Simulation summary

Calculations on Al2PSb in R3m with DFT (PBE) yield a softest optical mode frequency at q = 0 (negative if unstable) of 77.52 cm^-1.
Calculations on HfSi (hafnium monosilicide) in Cmmm (optimized from a Cmmm geometry) with DFT (PBE) yield a DOS near E_F (about ±0.4 eV) of 0.515 states/eV per atom.
Calculations on ordered Cd0.5Hg0.5S in P-4m2 (shear strain of +4.5% between the [110] and [001] directions) with CHGNet 0.3.0+D3(BJ) (machine-learned potential) yield a softest optical mode frequency at q = 0 (negative if unstable) of 27.86 cm^-1.
With DFT (PBEsol), we obtain for Ta2TiSi6 in C222 (uniaxially strained by -3% along [010]) an atomic volume of 13.9 Å³ per atom.
Calculations on B20 manganese monosilicide (+2% (111) biaxial strain) with PET-OMat-S (machine-learned potential) yield an E_strain of 9.936 meV atom⁻¹ and an average in-plane stress (σ_xx + σ_yy)/2 (tensile > 0) of 6.585 GPa.
With DFT-LDA, we obtain for BaSrZr2O6 in Amm2 (+2.4% uniaxial strain along [001], other dimensions held) a theoretical lowest direct bandgap of 3.401 eV.
Calculations on Ge3Sn2SiN8 in Pm (+1% uniaxial strain along [100]) with DFT (PBEsol) yield an a of 8.252 Å, a lattice constant b of 3.151 Å, a unit-cell parameter c of 8.242 Å, a mass per unit volume of 5.274 g/cm^3, a mean nearest-neighbor separation of 1.836 Å and a minimum first-shell distance around Ge of 1.827 Å.
Calculations on CuNa3O3 in P4_2/mnm (-1.5% (110) biaxial strain) with DFT (PBEsol) (remark: doubtful) yield an average electron effective mass of 2.67 mₑ.
Calculations on ZnSiN2 (zinc silicon nitride) in R3m (+1.2% (0001) biaxial strain) with DFT-LDA yield an E_strain of 3.913 meV atom⁻¹ and an average in-plane stress (σ_xx + σ_yy)/2 (tensile > 0) of 5.006 GPa.
With revPBE, we obtain for PdPt3GeSi3 in Pm a ΔH_f of -0.56 eV/atom.
With DFT-LDA, we obtain for ordered SnS1.25Se0.75 in R3m (+0.8% (0001) biaxial strain) an average electron effective mass of 0.33 mₑ.
With DFT (PBE), we obtain for MoZrCN in R3m a ΔH_f of -0.74 eV/atom.
Calculations on PbSi7C8 in P3m1 (uniaxially strained by -0.75% along [0001]) with DFT-LDA yield an a of 3.138 Å, a unit-cell parameter c of 20.53 Å, a mass per unit volume of 4.740 g/cm^3, a mean nearest-neighbor separation of 1.880 Å, a minimum first-shell distance around Si of 1.812 Å and a distance from Si to its farthest first-shell neighbor of 1.912 Å.
Experiment gives TiC (Fm-3m) at ambient pressure a volume of 10.13 Å³/atom (diffraction). With MEAM (force field), we obtain for rock salt titanium monocarbide (external pressure of 4 GPa) an atomic volume of 10.6 Å³ per atom.
With HSE06@PBE, we obtain for BiSbSTe2 in Cm a theoretical lowest direct bandgap of 0.413 eV.
In experiments on AgI (P63mc), the band gap is 2.8 eV (wurtzite, 300 K). Calculations on beta-AgI in P63mc with DFT (PBEsol) yield a theoretical lowest direct bandgap of 1.233 eV.